{"compound": "HfTiC2 (hafnium titanium carbide)", "space_group": "C2/m", "system": "+3.6% equibiaxial strain in (100), other strain components zero", "method": "DFT-r2SCAN", "avg. NN distance r_NN [angstrom]": 2.254, "shortest C nearest-neighbour distance [angstrom]": 2.222, "distance from carbon to the furthest atom in its first coordination sphere [angstrom]": 2.378}
{"compound": "GeSnO4", "space_group": "Cmmm", "method": "SevenNet-0 (machine-learned potential)", "E_form [eV/atom]": -1.64}
{"compound": "LiBiSn2O6 (lithium bismuth tin oxide)", "space_group": "R3", "method": "DFT-r2SCAN", "remark": "doubtful: it includes the strain energy of another functional's geometry", "E_form [eV/atom]": -1.78}
{"compound": "Ir-Co-Al compound IrCoAl2", "space_group": "P4/mmm", "system": "in the unit cell of IrRhAl2", "method": "vdW-DF", "density of electronic states g(E) within roughly 0.2 eV on either side of the Fermi level [states/eV per atom]": 0.334, "average band velocity magnitude at E_F [10⁵ m/s]": 4.100, "spin polarization near the Fermi level [%]": 35.89, "largest single-site spin moment (m_max) [μ_B]": 0.359}
{"compound": "BaCaLuAsO6", "space_group": "P42/mmc", "system": "(001) in-plane biaxial strain of +2%", "method": "PET-OMat-S (machine-learned potential)", "energy relative to the unstrained structure [meV/atom]": 9.586, "average in-plane stress (tensile positive) [GPa]": 5.635}
{"compound": "Zr2Br5Cl3", "space_group": "P1", "system": "(010) in-plane biaxial strain of +1.2%", "method": "PBE+D3(BJ)", "distance from chlorine to the furthest atom in its first coordination sphere [angstrom]": 2.682, "strain perpendicular to the (010) plane [%]": -0.455}
{"compound": "Cr2GaC MAX phase", "space_group": "P63/mmc", "system": "under uniaxial strain of -1.5% in the [1-100] direction", "method": "DFT-PBEsol", "average volume per atom [A^3/atom]": 10.7}
{"compound": "HfZr2O6", "space_group": "I4/mmm", "method": "DFT-PBEsol", "B_0 [GPa]": 260}
{"compound": "MgHgSe2 (magnesium mercury selenide)", "space_group": "P3m1", "system": "under uniaxial strain of -1.5% in the [1-100] direction", "method": "DFT-PBEsol", "lattice constant a [angstrom]": 4.252, "lattice constant c [angstrom]": 6.941, "calculated density [g/cm³]": 5.785, "avg. NN distance r_NN [angstrom]": 2.595, "shortest Se nearest-neighbour distance [angstrom]": 2.574, "distance from selenium to the furthest atom in its first coordination sphere [angstrom]": 2.656}
{"compound": "Rb2MnTe2 (rubidium manganese telluride)", "space_group": "Ibam", "system": "(001) in-plane biaxial strain of -0.75%", "method": "DFT-PBE", "largest single-site spin moment (m_max) [μ_B]": 4.683, "energy relative to the unstrained structure [meV/atom]": 0.494, "average in-plane stress (tensile positive) [GPa]": -0.271}
{"compound": "KRbAu2", "space_group": "Fm-3m", "system": "-2.4% biaxial strain in the (001) plane", "method": "DFT-r2SCAN", "average volume per atom [A^3/atom]": 31.6}
{"compound": "Mg2OsH6 (magnesium osmium hydride)", "space_group": "Fm-3m", "system": "+2% equibiaxial strain in (111), other strain components zero", "method": "PW91", "energy relative to the unstrained structure [meV/atom]": 3.020, "average in-plane stress (tensile positive) [GPa]": 3.515}
{"compound": "Hf2Zr3N5", "space_group": "R-3m", "system": "+1% uniaxial strain along [010]", "method": "DFT-r2SCAN", "average volume per atom [A^3/atom]": 11.9}
{"compound": "Bi2ScFeO6 (bismuth scandium iron oxide)", "space_group": "Cm", "method": "revTPSS", "largest single-site spin moment (m_max) [μ_B]": 3.962}
{"compound": "CdSnAs2 (cadmium tin arsenide)", "space_group": "Aem2", "method": "DFT-r2SCAN", "average volume per atom [A^3/atom]": 28.6}
{"compound": "Mg2CdWSe6 (magnesium cadmium tungsten selenide)", "space_group": "Imm2", "method": "DFT-PBEsol", "calculated E_g (direct) [eV]": 0.277}
{"compound": "YNbC2 (yttrium niobium carbide)", "space_group": "R-3m", "method": "r2SCAN+SOC", "average volume per atom [A^3/atom]": 13.3}
{"compound": "BiSbTe3", "space_group": "P21/m", "system": "(001) in-plane biaxial strain of +0.5%", "method": "MACE-MPA-0+D3(BJ) (machine-learned potential)", "energy relative to the unstrained structure [meV/atom]": 0.267, "average in-plane stress (tensile positive) [GPa]": 0.256}
{"compound": "Cd2Zn3S4Se", "space_group": "R3m", "method": "DFT-PBEsol", "calculated density [g/cm³]": 4.738, "avg. NN distance r_NN [angstrom]": 2.368, "lattice constant a [angstrom]": 3.949, "lattice constant c [angstrom]": 48.91, "avg. NN distance at the Cd site (4 neighbors) [angstrom]": 2.506}
{"compound": "CsLaSi4", "space_group": "Pmmm", "system": "on the lattice of RbLaSi4", "method": "DFT-PBE", "density of electronic states g(E) within roughly 0.2 eV on either side of the Fermi level [states/eV per atom]": 0.307}
{"compound": "AgSnF6", "space_group": "P-1", "lab value": "volume = 14.73 Å³/atom (diffraction)", "method": "DFT-PBE", "average volume per atom [A^3/atom]": 16.4}
{"compound": "LaLuAl2O6", "space_group": "R32", "method": "SevenNet-l3i5 (machine-learned potential)", "average volume per atom [A^3/atom]": 10.6}
{"compound": "MnZnTiO4 (manganese zinc titanium oxide)", "space_group": "Imma", "system": "under uniaxial strain of +1.5% in the [001] direction", "method": "rigid-ion Morse (force field)", "energy relative to the unstrained structure [meV/atom]": 1.091, "uniaxial stress σ (positive in tension) [GPa]": 2.089}
{"compound": "Ni3SO6", "space_group": "R3", "system": "(0001) in-plane biaxial strain of +1.5%", "method": "r2SCAN+rVV10", "remark": "not the ground state", "largest single-site spin moment (m_max) [μ_B]": 1.640, "energy relative to the unstrained structure [meV/atom]": 5.465, "average in-plane stress (tensile positive) [GPa]": 6.379}